DFT results

Task: estimate the PET-OMat-S (machine-learned potential) result for RbCrS$_{2}$O$_{8}$ in P$\bar{3}$.
Answer: mean atomic volume 14.9 Å^3/atom

Task: estimate the HSEsol result for V2Pd2GeSi in Pmc21 (remark: doubtful).
Answer: mean atomic volume 14.4 Å^3/atom

When C2H6N10O2 (P-1) at ambient pressure is measured, the volume is 8.73 Å³/atom (153 K, diffraction).
Q: What does rVV10 give for C$_{2}$H$_{6}$N$_{10}$O$_{2}$ in P$\bar{1}$ (under 4 GPa pressure)?
A: The mean atomic volume is 7.9 Å^3/atom.

Task: estimate the HSE06 hybrid DFT result for Nb$_{3}$Ta$_{2}$W$_{3}$ in Immm.
Answer: mean atomic volume 17.0 Å^3/atom

Q: What does HSE06 hybrid DFT give for SrMg$_{2}$Sb$_{2}$O$_{8}$ in R$\bar{3}$?
A: The mean atomic volume is 13.6 Å^3/atom.

In experiments on unstrained AgAlO2 (Pna21), the volume is 12.73 Å³/atom (diffraction).
Task: estimate the DFT (PBEsol) result for silver aluminate in Pna2$_{1}$ ((001) plane strained biaxially by +0.5%).
Answer: mean atomic volume 12.6 Å^3/atom

Q: What does DFT (PBEsol) give for BaSr$_{2}$FeO$_{5}$ in Immm (NSP calculation)?
A: The mean atomic volume is 13.9 Å^3/atom.

Q: What does HSE06 hybrid DFT give for Pd$_{2}$PtC$_{2}$ in C2 ((010) plane strained biaxially by -3%)?
A: The mean atomic volume is 12.1 Å^3/atom.

Task: estimate the SOGGA result for BeCu$_{2}$GeS$_{4}$ in I$\bar{4}$.
Answer: mean atomic volume 16.6 Å^3/atom

Q: What does SCAN give for Zr$_{4}$Ru in R$\bar{3}$m?
A: The mean atomic volume is 20.3 Å^3/atom.

When unstrained Ti3C2Si (P63/mmc) is measured, the volume is 11.96 Å³/atom (diffraction).
Task: estimate the DFT (PBEsol) result for Ti3C2Si in P63/mmc (+1% biaxial strain in the (10-10) plane).
Answer: mean atomic volume 11.9 Å^3/atom

Q: What does HSE06 hybrid DFT give for Cu$_{8}$InSn$_{2}$ in C2/m?
A: The mean atomic volume is 14.9 Å^3/atom.

Task: estimate the HSE06 hybrid DFT result for Lu$_{2}$ZnNi$_{2}$ in Immm (-1.5% uniaxial deformation along [100]).
Answer: mean atomic volume 17.6 Å^3/atom

Task: estimate the rev-vdW-DF2 result for Pb$_{2}$SnI$_{6}$ in R$\bar{3}$m.
Answer: mean atomic volume 41.9 Å^3/atom

Task: estimate the DFT (PBEsol) result for Pb$_{3}$Sn$_{2}$S$_{2}$Te$_{3}$ in R3m.
Answer: mean atomic volume 29.2 Å^3/atom

Task: estimate the DFT (PBEsol) result for Mn$_{2}$Fe$_{3}$Al$_{3}$ in Pmmm (remark: doubtful: it relaxed to a cell whose proportions differ from the given one's by over 8%).
Answer: mean atomic volume 12.2 Å^3/atom